Crystal & Symmetry & System & Method & Remark & Result & expt. \\
\hline
hexagonal Ni$_{2}$Sn & P6$_{3}$/mmc & - & r2SCAN & - & mass per unit volume 9.596 g/cm^3; average nearest-neighbor distance ⟨d$_{NN}$⟩ 2.506 angstrom; a 4.248 angstrom; length of lattice vector c 5.228 angstrom; average distance from the Sn site to its 11 nearest neighbors 2.660 angstrom & - \\
zincblende zinc sulphide & F$\bar{4}$3m & +2% isotropic strain within the (001) plane & PBEsol & - & mass per unit volume 4.145 g/cm^3; average nearest-neighbor distance ⟨d$_{NN}$⟩ 2.333 angstrom; shortest S–neighbor distance in the first coordination shell 2.333 angstrom; distance from S to its farthest first-shell neighbor 2.333 angstrom; strain along the (001) plane normal -2.472 % & unstrained ZnS (cubic (-43m), F-43m): density 4.087 g/cm³ (single crystal) \\
trigonal Hf$_{2}$S$_{3}$Te & P3m1 & - & PBE+D3(BJ) & - & mass per unit volume 6.807 g/cm^3; average nearest-neighbor distance ⟨d$_{NN}$⟩ 2.596 angstrom; a 3.662 angstrom; length of lattice vector c 12.20 angstrom; average distance from the Hf site to its 6 nearest neighbors 2.627 angstrom & - \\
tetragonal FeMn & P4/mmm & - & PBEsol & doubtful: a missing or small moment may come from starting with too little spin, or none & mass per unit volume 9.124 g/cm^3; average nearest-neighbor distance ⟨d$_{NN}$⟩ 2.425 angstrom; a 2.425 angstrom; length of lattice vector c 3.429 angstrom; average distance from the Mn site to its 12 nearest neighbors 2.425 angstrom & - \\
cubic Al$_{4}$AsN$_{3}$ & P$\bar{4}$3m & - & PBEsol & - & mass per unit volume 3.579 g/cm^3; average nearest-neighbor distance ⟨d$_{NN}$⟩ 2.011 angstrom; a 4.708 angstrom; average distance from the N site to its 4 nearest neighbors 1.976 angstrom & - \\
Mo3W5N8 & P-3m1 & - & PBE & doubtful: the cells may differ in a second way, such as a distortion that only some of them made, so their differences needn't come from the stated change & mass per unit volume 13.45 g/cm^3; average nearest-neighbor distance ⟨d$_{NN}$⟩ 2.184 angstrom; a 5.711 angstrom; length of lattice vector c 5.767 angstrom & - \\
vacancy-ordered double perovskite potassium hexachlorostannate & Fm$\bar{3}$m & - & PBEsol & - & mass per unit volume 2.788 g/cm^3; average nearest-neighbor distance ⟨d$_{NN}$⟩ 2.675 angstrom; a 9.918 angstrom; average distance from the Sn site to its 6 nearest neighbors 2.438 angstrom & density 2.71 g/cm³ (cubic), a = 9.988 Å \\
hexagonal tantalum carbide & P6$_{3}$mc & - & r2SCAN & - & mass per unit volume 11.51 g/cm^3; average nearest-neighbor distance ⟨d$_{NN}$⟩ 2.077 angstrom; a 3.414 angstrom; length of lattice vector c 22.07 angstrom; average distance from the Ta site to its 4 nearest neighbors 2.083 angstrom & TaC (NaCl type, Fm-3m): density 14.5 g/cm³ (X-ray density) \\
tetragonal CsInZr$_{2}$O$_{6}$ & P4/mmm & - & PBE & - & mass per unit volume 5.969 g/cm^3; average nearest-neighbor distance ⟨d$_{NN}$⟩ 2.229 angstrom; a 4.215 angstrom; length of lattice vector c 8.238 angstrom; average distance from the Zr site to its 6 nearest neighbors 2.106 angstrom & - \\
orthorhombic KLaHf$_{2}$O$_{6}$ & Amm2 & relaxed from the Cm phase & PBE & - & mass per unit volume 7.430 g/cm^3; average nearest-neighbor distance ⟨d$_{NN}$⟩ 2.192 angstrom; a 8.299 angstrom; b 5.811 angstrom; length of lattice vector c 5.848 angstrom; min. NN distance for Hf 2.049 angstrom & - \\
CuMgO₂ (copper magnesium oxide) & P6̄m2, No. 187 & - & PBEsol & - & mass per unit volume 4.603 g/cm^3; average nearest-neighbor distance ⟨d$_{NN}$⟩ 2.016 angstrom; a 3.492 angstrom; length of lattice vector c 4.094 angstrom; average distance from the Mg site to its 4 nearest neighbors 2.024 angstrom & - \\
Ca2TiNbO6 & P4/mmm & - & PBEsol & - & mass per unit volume 4.387 g/cm^3; average nearest-neighbor distance ⟨d$_{NN}$⟩ 2.084 angstrom; a 3.914 angstrom; length of lattice vector c 7.830 angstrom; average distance from the Ca site to its 12 nearest neighbors 2.772 angstrom & - \\